Computed values

DFT (LDA) run on L10 iron platinum (space group P4/mmm) finished: a = 2.678 angstrom, unit-cell parameter c = 3.598 angstrom [observed: a = 2.722, c = 3.7 Å (diffraction)]
revPBE run on tetragonal trinickel phosphide (space group I-4) finished: polycrystalline shear modulus G = 54.4 GPa, E (polycrystalline average) = 149 GPa, effective isotropic Poisson ratio = 0.370, elastic stiffness coefficient c11 = 246 GPa, elastic stiffness coefficient c12 = 169 GPa, elastic stiffness coefficient c13 = 156 GPa
HSEsol run on Nb2AlC MAX phase (space group P63/mmc) finished: polycrystalline shear modulus G = 129 GPa, E (polycrystalline average) = 315 GPa, effective isotropic Poisson ratio = 0.225, elastic stiffness coefficient c11 = 342 GPa, elastic stiffness coefficient c12 = 102 GPa, elastic stiffness coefficient c13 = 126 GPa [observed: shear modulus = 117 GPa, Young's modulus = 286 GPa, Poisson's ratio = 0.21]
r2SCAN+rVV10 run on rutile (titanium dioxide) finished: elastic stiffness coefficient c33 = 522 GPa, elastic stiffness coefficient c44 = 129 GPa, elastic stiffness coefficient c66 = 242 GPa [observed: C33 = 479 GPa (rutile, single crystal), C44 = 125 GPa (rutile, single crystal, 293 K), C66 = 194 GPa (rutile, single crystal, 293 K)]
r2SCANh run on ErPO4 (space group I41/amd) (remark: 4f levels left out) finished: calculated minimum direct energy gap = 7.95 eV
r2SCAN+D3 run on Ag3VO4 (space group C2/c) finished: volume per atom = 14.1 Å^3/atom [observed: volume = 14.55 Å³/atom (153 K, diffraction)]
PBEsol, harmonic, on the crystal relaxed again in that run on Ba3V2O8 (space group R-3m) (remark: without LO-TO splitting) finished: maximum zone-center phonon frequency (no LO-TO splitting) = 860 cm⁻¹
vdW-DF3-opt2 run on tetragonal NdAlGe (space group I4₁md) finished: formation energy per atom = -0.72 eV/atom
HSEsol run on trigonal Mn₂ZnAs₂ (space group P-3m1) finished: calculated minimum direct energy gap = 1.30 eV
r2SCAN0 run on cubic silver iodide (space group F-43m) finished: calculated E_gap = 3.45 eV [observed: band gap = 2.91 eV (sphalerite, 4 K, direct)]
MS2 run on hexagonal CsTi₃Bi₅ (space group P6/mmm) finished: a = 5.757 angstrom, unit-cell parameter c = 9.623 angstrom
r2SCANh run on antifluorite sodium selenide finished: formation energy per atom = -1.29 eV/atom [observed: formation enthalpy = -342 kJ/mol (298 K, thermochemical tables)]
AM05 run on cubic ETO (space group Pm-3m) finished: elastic stiffness coefficient c33 = 358 GPa, elastic stiffness coefficient c44 = 94.1 GPa, elastic stiffness coefficient c66 = 94.1 GPa [observed: C44 = 116.3 GPa (cubic perovskite, single crystal, 288 K, resonant ultrasound spectroscopy)]
G0W0@PBE run on γ-Ge3N4 (space group Fd-3m), on the r2SCAN structure finished: calculated E_gap = 3.38 eV
r2SCAN+D3 run on monoclinic Ba₂ZnV₂O₈ (space group P2₁/c) finished: formation energy per atom = -2.85 eV/atom
QSGW with the vertex run on cubic potassium fluoride (space group Fm-3m), geometry: r2SCAN finished: calculated minimum direct energy gap = 11.92 eV [observed: band gap = 10.8 eV]